Computed values

NiAs-type MoN ((0001) plane strained biaxially by +0.5%) was studied in SevenNet-l3i5 (machine-learned potential), where its energy difference ΔE with respect to the unstrained lattice equals 0.815 meV per atom and its mean in-plane stress σ∥ (positive = tensile) equals 2.551 GPa.
Within SevenNet-l3i5 (machine-learned potential), VPt3Se8 [P2/m] (remark: doubtful: it includes the strain energy of another functional's geometry) is found to have a formation energy from the elements of -0.4 eV per atom.
LaReZn2 [P4/mmm] was studied in PET-OMat-S (machine-learned potential) (remark: without LO-TO splitting), where its highest phonon wavenumber at q = 0 (without LO–TO splitting) equals 249 cm^-1.
Within HSE06@PBE, ordered Ga0.5Al0.5N [P3m1] is found to have a computed minimum direct band gap of 3.864 eV.
Within PET-MAD-S 1.6 (machine-learned potential), BeCd2HgTe4 [Pm] ((010) plane strained biaxially by -1.5%) is found to have a volume per atom of 31 Å^3/atom.
Within r2SCAN, Zn2SSe [Cm] (+1% biaxial strain in the (100) plane, other dimensions held) is found to have a computed minimum direct band gap of 2.186 eV.
Within PBE, WMo3Te8 [Imm2] is found to have a computed minimum direct band gap of 0.998 eV.
In2Al5P2As5 [R3m] (on the lattice of Ga2Al5P2As5) was studied in PBE+D3, where its computed minimum direct band gap equals 1.115 eV.
CdZn2S3 [P6_3mc] was studied in revPBE, where its computed energy gap equals 1.5 eV.
Within PBE+D3(BJ), Bi2Al4O9 [Pbam] (+1% biaxial strain in the (001) plane) is found to have a computed energy gap of 2.8 eV.
Within PBEsol, Ir3Co7 [P3m1] ((0001) plane strained biaxially by -0.5%) is found to have a perpendicular strain ε⊥ along the (0001) normal of 0.313 %.
ordered Ge1.5Si1.5N4 [R3] (-4.5% (0001) biaxial strain, out-of-plane dimension fixed) was studied in PBE, where its computed minimum direct band gap equals 3.712 eV.
CsW3Cl9 [P-3] ((0001) plane strained biaxially by -1.6%) was studied in PBEsol (remark: doubtful: the average over energy may be far from the value at the Fermi level itself, and can even change the other way), where its average DOS within approximately ±0.4 eV of the Fermi level equals 0.383 states/eV per atom.
ordered GaP0.5Sb0.5 [P-4m2] (in the Ga2AsSb lattice) was studied in SevenNet-l3i5 (machine-learned potential), where its arithmetic mean of the Voigt and Reuss shear moduli equals 27.78 GPa, its VRH Young's modulus equals 67.52 GPa, its C11 equals 79.70 GPa, its C12 equals 18.01 GPa, its C13 equals 24.54 GPa and its C33 equals 63.06 GPa.
As measured, Li3As (P63/mmc) has a volume of 16.27 Å³/atom (diffraction). Within PBEsol, Li3As [P6/mmm] is found to have a volume per atom of 21 Å^3/atom.
Within LDA, Mo4S3Se2Te3 [Pm] ((001) plane strained biaxially by +1%) is found to have a computed minimum direct band gap of 0.940 eV.